Simulation summary

rock-salt GaN, +3% biaxial strain in the (110) plane
functional: DFT-PBEsol
volume: 10 Å³/atom
observed: unstrained GaN (P63mc): volume = 11.52 Å³/atom (diffraction)

ordered ZrSe<sub>0.75</sub>S<sub>0.25</sub> (#107)
functional: DFT-PBEsol
density of states within about 0.4 eV of the Fermi level: 0.603 states/eV per atom
highest zone-centre vibration of the computed cell: 286.1 cm⁻¹
energy of mixing from ZrS and ZrSe in the P4/nmm structure: 16.30 meV/atom

MnInGaTe4 (I-4)
functional: TASK
remark: not the ground state
mean electron effective mass: 0.59 m_e

ordered Sn<sub>0.25</sub>Ge<sub>0.75</sub>C (#38)
functional: SOGGA11
volume: 13 Å³/atom

In<sub>2</sub>MgO<sub>6</sub>Si (#148)
functional: DFT-HSE06
theoretical smallest direct gap: 3.863 eV

GeSi<sub>3</sub>TaW (#38)
functional: DFT (LDA)
formation energy: -0.4 eV/atom

B2PSb (R3m)
functional: DFT-PBEsol
formation energy: 0.1 eV/atom

HfPdTiW (#99)
functional: DFT-PBEsol
formation energy: -0.4 eV/atom